Calculated properties

## strontium uranium silver sulfide Sr₂UAg₂S₅ [C2/m]
r²SCAN results
maximum local spin moment: 2.088 μB

## gadolinium telluride Gd₂Te₃ [Pnma], (100) facet, 11.9 Å film
r²SCAN results
maximum local spin moment: 7.079 μB

## La₃NdTe₄Cl₄ [I4mm]
GGA-PBEsol results
maximum local spin moment: 3.028 μB
enthalpy of mixing ΔH_mix from the P4/nmm end members NdTeCl and LaTeCl: -0.490 meV per atom

## Cr2Se3 [P-31c]
HSE results
maximum local spin moment: 3.119 μB
experiment: Cr2Se3 (R-3): ordered moment = 2.6 μB (for Cr, 6.5 K, quoted from the magnetic structure study of Adachi et al.)